First-principles data

| compound | symmetry | functional | result | expt. |
|---|---|---|---|---|
| Na6MnO4 | P63mc | HSE06 | calculated least direct gap 1.96 eV | - |
| YCuTe2 | P3m1 | HSE06 | calculated least direct gap 2.20 eV; density 5.94 g/cm³; energy above competing phases 19 meV/atom | - |
| AlWO4 | C2/m | r2SCAN+U | calculated least direct gap 2.11 eV; calculated band gap with spin-orbit coupling 2.04 eV | - |
| Rh2SiP2Te | P21 | HSEsol | calculated least direct gap 1.16 eV; calculated band gap with spin-orbit coupling 1.05 eV; density 7.07 g/cm³; energy above competing phases 120 meV/atom | - |
| Ti4WO11 | C2 | HSE06 | calculated least direct gap 3.94 eV; density 4.54 g/cm³; energy above competing phases 22 meV/atom | - |
| PdPtSe2 | Pmmm | HSE06 | calculated least direct gap 0.80 eV | - |
| CaO | P63/mmc | HSE06 | calculated least direct gap 5.83 eV; density 3.36 g/cm³; energy above competing phases 86 meV/atom | CaO (Fm-3m): smallest direct gap = 7.08 eV (assigned to Γ though others put the least direct gap at X, at an unstated temperature); CaO (cubic, Fm-3m): density = 3.34 g/cm³ (298 K) |
| Sr2CdSb2 | Cmc21 | HSE06 | calculated least direct gap 1.27 eV | - |